Computed values

Tl3SbTeSe2 [P212121] by r2SCAN+rVV10 => V/N 31.6 Å³ per atom
MgSO3·5H2O [P1] by r2SCAN+rVV10 => density 1.95 g/cc, energy relative to competing phases 40 meV per atom, cohesive energy 3.86 eV/atom
monoclinic RhLa₂LiO₆ [#14], double counting: following, kelvin: 600 by PBEsol+DMFT at 600 K, paramagnetic => DMFT gap in the paramagnetic phase 0.0 eV, largest screened local moment along one axis from paramagnetic DMFT 1.3 μB, largest instantaneous local magnetic moment along one axis from DMFT 1.82 μB
K2HfI6 [C2/m] by HSE06 => computed energy gap 3.11 eV
monoclinic Lu₂BaF₈ [#12] by r2SCAN+U ΔSCF, scaled to measurement => lowest Eu²⁺ 4f–5d absorption energy 3.75 eV
TlBiF6 [R-3] by HSE06 => computed energy gap 3.93 eV
PbMnF6 [R-3m] by r2SCAN+U => density 6.14 g/cc, energy relative to competing phases -69 meV per atom
tetragonal MgCaSr₂Si₂ [#129] by LAK => enthalpy of formation -0.39 eV/atom
orthorhombic InNi₂Th₂ [#65] by r²SCAN => computed energy gap 0.00 eV
hexagonal MnScSi [#189], non-spin-polarized by r²SCAN => modulus of rigidity (G) 86 GPa, E 216 GPa
cubic SnIrTi [#216] by GGA-PBE => V/N 19.9 Å³ per atom
tetragonal YB₄ [#127] by r²SCAN => modulus of rigidity (G) 149.1 GPa, E 352 GPa [experiment: Young's modulus 350 GPa]
monoclinic MnAgF₄ [#14] by r2SCAN+U => V/N 13.0 Å³ per atom
hexagonal MoCoN₂ [#194] by r²SCAN => density 7.96 g/cc, energy relative to competing phases -24 meV per atom, cohesive energy 5.34 eV/atom
ThRu3Si2 [P6/mmm], compare: mixture by RPBE => volume calculated with the RPBE functional 16.82 Å³ per atom, formation energy computed using the RPBE functional -0.723 eV/atom
orthorhombic FeNaO₂ [#26] by r2SCAN+U => V/N 13.5 Å³ per atom [experiment: FeNaO2 (Pna21): volume 13.60 Å³/atom (diffraction)]
LuAlO3 [R3c] by HSE06 => computed minimum direct band gap 7.01 eV
Cs2S [Fm-3m] by the RPA on the volume (on PBEsol's orbitals) => V_0 (RPA) 43.94 Å³ per atom [experiment: Cs2S (Pnma): volume 39.93 Å³/atom (diffraction)]
rhombohedral AlNiBeN₂ [#160] by GGA-PBE => bulk modulus B 160 GPa
zinc-blende BP [F-43m] by GGA-PBE => bulk modulus B 162 GPa [experiment: bulk modulus 172 GPa]
defect chalcopyrite In₂CdTe₄ by a learned potential, quasi-harmonic to first order, on a structure that the potential relaxed and DFT didn't => α_L (directional avg., 300 K, ML potential) 8.6 ppm/K, average coefficient of linear thermal expansion between 300 and 1000 K from a machine-learned interatomic potential 8.8 ppm/K, Grüneisen parameter γ at 300 K (MLIP) 0.67, thermal pressure coefficient αK_T at 300 K (MLIP) 0.79 MPa/K, a-axis CTE at 300 K (MLIP) 9.3 ppm/K, MLIP-predicted axial thermal expansion coefficient α_b at 300 K 9.3 ppm/K
monoclinic Li₃BN₂ [#12] by HSE06, on the structure from r2SCAN, of the electrons alone => refractive index from the HSE06 hybrid functional 1.890, HSE06 birefringence 0.301
rhombohedral InLuN₂ [#166], gap: HSE06, wavelength: 589, thickness: 500 by r2SCAN with independent particles and HSE06's gap, at long wavelengths => static refractive index in the independent-particle approximation 2.66, long-wavelength birefringence in the independent-particle approximation 0.082
Ba2FeP2 [Ibam] by r²SCAN => density 4.66 g/cc, energy relative to competing phases 65 meV per atom, cohesive energy 4.07 eV/atom, total DOS at the Fermi energy 0.11 per eV per atom